Calculated properties

Formula & Symmetry & Case & lab value & Functional & Remark & Result \\
\hline
Ho2CN2O2 & P-3m1 & at 20 GPa & - & r2SCAN & doubtful & hole mass (harmonic mean over directions) 6.534 m_e \\
B$_{2}$Cl$_{3}$I$_{3}$ & P$\bar{6}$ & - & - & r²SCAN+D3(BJ) & doubtful & hole mass (harmonic mean over directions) 1.819 m_e \\
CsSrBi & P4/nmm & at 1 GPa & - & mBJ & doubtful & hole mass (harmonic mean over directions) 1.273 m_e \\
Al4Te4BrClI2 & P1 & - & - & LAK & - & hole mass (harmonic mean over directions) 0.686 m_e \\
cadmium silicon phosphide chalcopyrite & - & uniaxially strained by -1.6% along [110] & unstrained CdSiP2 (chalcopyrite, I-42d): hole mass = 0.7 m_e & vdW-DF-cx & - & hole mass (harmonic mean over directions) 0.279 m_e \\
RuC$_{4}$O$_{4}$ (ruthenium tetracarbonyl) & Ibam & - & - & rev-vdW-DF2 & - & hole mass (harmonic mean over directions) 2.116 m_e \\
N$_{2}$O$_{5}$Zr$_{4}$ & I4cm & - & - & PBEsol & - & hole mass (harmonic mean over directions) 1.663 m_e \\
Cd$_{3}$HgS$_{4}$ & Amm2 & (010)-plane biaxial strain: +1.5%, cell clamped out of plane & - & r2SCAN & - & hole mass (harmonic mean over directions) 0.425 m_e; median energy of the optical transitions 5.340 eV; energy relative to the unstrained cell 4.353 meV/atom; mean in-plane stress, positive in tension 1.885 GPa \\
Hg$_{4}$SSe$_{3}$ & Cc & - & - & MVS & doubtful & hole mass (harmonic mean over directions) 0.801 m_e \\
Cl$_{4}$Ge$_{2}$H$_{2}$ & P2$_{1}$/c & - & - & HSE06+D3(BJ) & doubtful & hole mass (harmonic mean over directions) 6.870 m_e \\
C$_{6}$H$_{18}$SSi$_{2}$ & C2/c & 8 GPa & - & HSE06+D3 & doubtful & hole mass (harmonic mean over directions) 2.582 m_e \\
CuC$_{2}$N$_{3}$ (copper(I) dicyanamide) & Pnma & - & - & PBEsol & doubtful & hole mass (harmonic mean over directions) 1.112 m_e \\
C$_{14}$H$_{8}$O$_{2}$ & P2$_{1}$/c & - & - & mBEEF & - & hole mass (harmonic mean over directions) 4.247 m_e \\
AuCs$_{2}$H$_{5}$ & I4mm & -3% isotropic strain within the (001) plane & - & TASK & - & hole mass (harmonic mean over directions) 1.712 m_e \\
HgMg$_{3}$Se$_{2}$Te$_{2}$ & Amm2 & - & - & LDA & - & hole mass (harmonic mean over directions) 0.238 m_e \\
Li2Tl2SiS6 & Cc & - & - & r2SCAN & - & hole mass (harmonic mean over directions) 1.127 m_e \\
C$_{18}$H$_{16}$Cl$_{2}$N$_{4}$Pd & P$\bar{1}$ & 0.5 GPa & - & LDA & doubtful & hole mass (harmonic mean over directions) 6.790 m_e \\
MgSn5O6 & P4mm & +2% biaxial strain in the (001) plane & - & r²SCAN+D3(BJ) & - & hole mass (harmonic mean over directions) 1.506 m_e; energy relative to the unstrained cell 7.546 meV/atom; mean in-plane stress, positive in tension 3.566 GPa \\
BaTiPb2O6 & F-43m & - & - & r2SCAN & doubtful: two programs disagree under PBEsol & hole mass (harmonic mean over directions) 1.708 m_e \\
AgSc4AlSe8 & P-42m & +2.4% uniaxial strain along [100], other dimensions held & - & r2SCAN & - & hole mass (harmonic mean over directions) 1.396 m_e; energy relative to the unstrained cell 1.528 meV/atom; uniaxial stress, positive in tension 0.797 GPa \\
C$_{12}$H$_{18}$Cd$_{2}$Cl$_{4}$N$_{6}$S$_{2}$ & P$\bar{1}$ & - & - & HSE06+D3 & doubtful & hole mass (harmonic mean over directions) 5.600 m_e \\
C$_{4}$H$_{10}$ & P2$_{1}$/c & -2.4% isotropic strain within the (001) plane & - & r²SCAN+D3(BJ) & doubtful: two programs disagree under rVV10 & hole mass (harmonic mean over directions) 3.038 m_e \\
β-cesium lead bromide & - & uniaxially strained by -3% along [001] & unstrained CsPbBr3 (Pnma): hole mass = 0.24 m_e (single crystal, angle-resolved photoelectron spectroscopy) & LDA & - & hole mass (harmonic mean over directions) 0.198 m_e \\
Cd$_{2}$Pb$_{2}$S$_{2}$SeTe & Amm2 & in the Cd$_{2}$Hg$_{2}$S$_{2}$SeTe lattice & - & mBJ & - & hole mass (harmonic mean over directions) 0.485 m_e \\
Ar (argon) & Im$\bar{3}$m & 2 GPa & - & rVV10 & doubtful & hole mass (harmonic mean over directions) 1.708 m_e \\
AuCNO & Pm & - & - & r²SCAN+rVV10 & doubtful & hole mass (harmonic mean over directions) 2.312 m_e \\
C6H4BBrO2 & C2/c & -2.25% biaxial strain in the (001) plane & - & r2SCAN & doubtful & hole mass (harmonic mean over directions) 3.071 m_e \\
C6H4ClNO & P21 & -1% biaxial strain in the (100) plane & - & r²SCAN+D3(BJ) & - & hole mass (harmonic mean over directions) 2.932 m_e; energy relative to the unstrained cell 0.139 meV/atom; mean in-plane stress, positive in tension -0.188 GPa \\
delafossite copper indium oxide & R$\bar{3}$m & [1$\bar{1}$00]–[11$\bar{2}$0] shear strain: +1.5% & - & HLE16 & doubtful & hole mass (harmonic mean over directions) 3.443 m_e \\
CKN$_{5}$O$_{2}$ & Cc & (001)-plane biaxial strain: -1.5%, cell clamped out of plane & - & r2SCAN & doubtful & hole mass (harmonic mean over directions) 4.177 m_e \\
CdI$_{2}$ (cadmium iodide) & - & 2D sheet & - & WC & - & hole mass (harmonic mean over directions) 0.799 m_e \\
C16H4F10N4 & P-1 & - & - & r²SCAN+D3(BJ) & doubtful & hole mass (harmonic mean over directions) 2.705 m_e \\